Simulation summary

Q: What does HSE06 give for Hf₂TiCoV₄Ge₄ in Amm2 (at 10 GPa)?
A: The calculated band gap Eg is 0.00 eV.

Q: What does MACE-MPA-0 (machine-learned potential) give for hexagonal NbB₂ (remark: without LO-TO splitting)?
A: The highest phonon wavenumber at q = 0 (without LO–TO splitting) is 758 cm^-1.

Task: estimate the PBEsol+U result for AgCuZnSiSe₄ in I4̄ (-1% biaxial strain in the (100) plane).
Answer: calculated band gap Eg 0.53 eV

Task: estimate the PBEsol result for ordered Ca₂SnSe₀.₅S₃.₅ in Pm.
Answer: bulk modulus B 58 GPa

Task: estimate the r2SCAN result for CuAlSn₂O₆ in R3.
Answer: lattice parameter a 5.259 Å, lattice parameter c 13.62 Å, mass density 6.473 g/cm³, mean nearest-neighbour (NN) spacing 1.973 Å, minimum first-shell coordination distance d_min of O 1.908 Å and maximum first-shell bond length around oxygen 2.135 Å

Task: estimate the N12-SX result for ordered Mg₀.₂₅Zn₀.₇₅O in P4̄m2 (+3% biaxial strain in the (001) plane).
Answer: calculated band gap Eg 3.00 eV
When Mg0.25Zn0.75O (alloy, wurtzite, P63mc) is measured, the band gap is 3.8 eV (film, 300 K, optical absorption).

Task: estimate the r2SCAN result for BeCd₃STe₃ in R3m.
Answer: hole effective mass mh* harmonically averaged over directions 0.278 mₑ

Task: estimate the PET-OMat-S (machine-learned potential) result for NaLiZnS₂ in P3m1.
Answer: isotropic average of the lattice thermal conductivity tensor at room temperature 2.552 W m⁻¹ K⁻¹, phonon thermal conductivity perpendicular to the c-axis at room temperature 3.127 W m⁻¹ K⁻¹, lattice thermal conductivity parallel to c (300 K) 1.403 W m⁻¹ K⁻¹ and lattice thermal conductivity (κxx + κyy + κzz)/3 at room temperature with one isotope per element 2.585 W m⁻¹ K⁻¹

Task: estimate the r2SCAN result for LiCaZnF6 in P312 (remark: doubtful: a missing or small moment may come from starting with too little spin, or none).
Answer: density of electronic states g(E) within roughly 0.2 eV on either side of the Fermi level 1.045 states/eV per atom

Q: What does HSE06+BSE give for rhombohedral perovskite LaGaO₃ (+2.4% uniaxial strain along [1-100])?
A: The RI at 589 nm (incl. excitons) is 2.190.

Q: What does LDA give for PtAu in R-3m?
A: The wavenumber of the lowest-lying optical phonon at the Brillouin zone centre (negative if imaginary) is 69.84 cm^-1.

Task: estimate the r2SCAN result for KLiMgTe₂ in P3m1.
Answer: cell volume per atom 31.6 Å^3/atom